Simulation summary

Formula	Space group	Method	Remark	Calculated bandgap energy [eV]	measured
CeS$_3$	P2$_1$/m, no. 11	r2SCAN+rVV10	-	0.9	-
Au$_3$SrGe	P4/nmm, no. 129	r2SCAN meta-GGA	-	0.0	-
GaPd$_2$Pr	Pnma, no. 62	r2SCAN meta-GGA	4f levels left out	0.0	-
Na$_2$Ba$_3$C$_4$N$_8$	P2$_1$/c, no. 14	HSE06 hybrid DFT	-	4.6	-
LiGa2SbO6	C2/c	HSE06 hybrid DFT	-	3.8	-
TaZrN$_3$	Pnma, no. 62	r2SCAN meta-GGA	-	0.2	-
CdMg$_3$Te$_4$	P-43m, no. 215	GW (G₀W₀@r2SCAN)	-	3.4	CdMg3Te4 (alloy, F-43m): band gap = 2.8 eV (film)
VPd$_3$Te$_8$	C2/m, no. 12	HSE06 hybrid DFT	-	0.0	-
Al$_2$Cu$_2$TeS$_3$	C2, no. 5	HSE06 hybrid DFT	-	2.4	-
NiAsO2	R-3m	HSE06 hybrid DFT	-	0.0	-
NbRhO$_4$	C2/m, no. 12	r2SCAN meta-GGA	-	1.1	-
Ag$_3$YTe$_3$	R-3, no. 148	HSE06 hybrid DFT	-	1.8	-
CuSr$_2$F$_8$	P-1, no. 2	r2SCAN meta-GGA	-	1.2	-
Ti$_8$MgO$_{16}$	P1, no. 1	HSE06 hybrid DFT	-	1.2	-
Ga$_2$Cs$_2$Sb$_2$O$_7$	P-3m1, no. 164	HSE06 hybrid DFT	-	4.7	-
Y$_5$GeBi$_4$	I4/m, no. 87	r2SCAN+rVV10	-	0.0	-
W$_8$LaO$_{24}$	I4/mmm, no. 139	HSE06 hybrid DFT	-	0.0	-
FeGeOSe	Pca2$_1$, no. 29	HSE06 hybrid DFT	-	2.2	-
CrCsCl$_3$	C2/c, no. 15	HSE06 hybrid DFT	-	3.2	-
Pd2AgAu	R3m	r2SCAN meta-GGA	-	0.0	-
Hf$_4$SrS$_8$	R-3m, no. 166	r2SCAN meta-GGA	-	0.0	-
CdCl$_2$·H$_2$O	Cmcm, no. 63	r2SCAN+rVV10	-	3.7	-
Rb2Rh2US6	C2/m	HSE06 hybrid DFT	-	1.9	-
RhInCa$_2$O$_6$	P2$_1$/c, no. 14	r2SCAN meta-GGA	-	0.1	-